{"compound": "rhombohedral ordered GaTe0.25Se0.5S0.25", "space_group": "R3m", "method": "LDA", "volume per atom [Å3/atom]": 24}
{"compound": "In2GaAlO6", "space_group": "R3", "method": "PBE0@PBE", "calculated band gap [eV]": 4.1}
{"compound": "LaAgOS", "space_group": "P3m1", "method": "LDA", "volume per atom [Å3/atom]": 21, "expt.": "LaAgOS (P4/nmm): volume 18.74 Å³/atom (diffraction)"}
{"compound": "rhombohedral magnesium iodide (MgI2)", "space_group": "R-3m", "method": "PET-MAD-S 1.6+D3(BJ) (machine-learned potential)", "volume per atom [Å3/atom]": 34, "expt.": "MgI2 (P-3m1): volume 34.18 Å³/atom (150 K, diffraction)"}
{"compound": "FeCoPtNi", "space_group": "Pmmm", "system": "+2% biaxial strain in the (001) plane, other dimensions held", "method": "GGA-PBEsol", "average nearest-neighbor distance [Å]": 2.599, "shortest bond length from Fe to its first coordination sphere [Å]": 2.599, "distance from iron to the furthest atom in its first coordination sphere [Å]": 2.610}
{"compound": "PbMgSb4O12", "space_group": "P-31m", "method": "SevenNet-l3i5 (machine-learned potential)", "remark": "without LO-TO splitting", "highest-frequency Γ mode without LO–TO splitting [1/cm]": 649}
{"compound": "monoclinic ordered Sn2CdSe1.5Te1.5", "space_group": "P2/m", "system": "at p = 4 GPa", "method": "LDA", "volume per atom [Å3/atom]": 25}
{"compound": "trigonal AuAlSn2", "space_group": "P-3m1", "method": "GGA-PBEsol", "near-Fermi-level density of states (DOS, window half-width ≈ 0.2 eV) [states/eV per atom]": 0.386, "⟨vF⟩ [10⁵ m/s]": 7.351}
{"compound": "hexagonal Th2PdAu3", "space_group": "P-6m2", "method": "GGA-PBEsol", "volume per atom [Å3/atom]": 22}
{"compound": "tetragonal Ti4TaC5", "space_group": "I4/mmm", "method": "MS2", "calculated band gap [eV]": 0.0}
{"compound": "rhombohedral Rh3Te8", "space_group": "R-3", "system": "[1-100] axis strained uniaxially by -2.25%", "method": "PET-OMat-S (machine-learned potential)", "volume per atom [Å3/atom]": 25}
{"compound": "tetragonal Pb2HfNbO6", "space_group": "P4/mmm", "system": "(001)-plane biaxial strain: +1.5%", "method": "GGA-PBEsol", "unit cell dimension a [Å]": 4.132, "c [Å]": 8.078, "ρ [g/cm^3]": 9.412, "average nearest-neighbor distance [Å]": 2.204, "shortest bond length from Hf to its first coordination sphere [Å]": 2.058, "distance from hafnium to the furthest atom in its first coordination sphere [Å]": 2.066}
{"compound": "Fe4Mn", "space_group": "I4/mmm", "method": "PET-OMat-S (machine-learned potential)", "formation energy from the elements [eV per atom]": 0.0}
{"compound": "ordered W0.5Mo0.5Te2", "system": "two-dimensional crystal", "method": "GGA-PBE", "CBM depth below vacuum [eV]": 3.6}
{"compound": "trigonal Ge2SbGaS5", "space_group": "P3m1", "method": "rev-vdW-DF2", "remark": "doubtful: the gap is so narrow that the bands may be inverted", "hole effective mass (harmonic mean over directions) [m_e]": 0.467}
{"compound": "LaBiAl2O6", "space_group": "R32", "system": "-1% biaxial strain in the (0001) plane", "method": "GGA-PBEsol", "strain-induced change in total energy [meV atom⁻¹]": 2.982, "average in-plane stress (tensile positive) [GPa]": -4.521}
{"compound": "monoclinic HfGeSiO6", "space_group": "P2", "method": "GGA-PBE", "volume per atom [Å3/atom]": 19}
{"compound": "monoclinic gallium(III) oxide", "system": "[010] axis strained uniaxially by +2%", "method": "GGA-PBE", "calculated minimum direct energy gap [eV]": 2.126, "expt.": "unstrained Ga2O3 (β, C2/m): smallest direct gap 4.9 eV (ARPES)"}
{"compound": "VSi5C6", "space_group": "P-4m2", "system": "at 7.5 GPa", "method": "GGA-PBEsol", "near-Fermi-level density of states (DOS, window half-width ≈ 0.4 eV) [states/eV per atom]": 0.186}
{"compound": "tetragonal aluminum niobate (AlNbO4)", "space_group": "P-4m2", "system": "cell parameters taken from ScNbO4", "method": "HSE", "calculated band gap [eV]": 3.1}
{"compound": "monoclinic In4Al2P5Sb", "space_group": "Pm", "method": "GGA-PBE", "calculated band gap [eV]": 0.3}
{"compound": "LaRh2As2", "space_group": "P4/nmm", "system": "+0.75% biaxial strain in the (001) plane", "method": "r²SCAN", "volume per atom [Å3/atom]": 19}
{"compound": "Ba2BiTaO6", "space_group": "R-3", "system": "+2% biaxial strain in the (0001) plane", "method": "PET-OMAD-S (machine-learned potential)", "strain-induced change in total energy [meV atom⁻¹]": 8.623, "average in-plane stress (tensile positive) [GPa]": 4.400}
{"compound": "α-LiAlO2", "space_group": "R-3m", "method": "PBEsol+D3(BJ)", "hole effective mass (harmonic mean over directions) [m_e]": 1.685}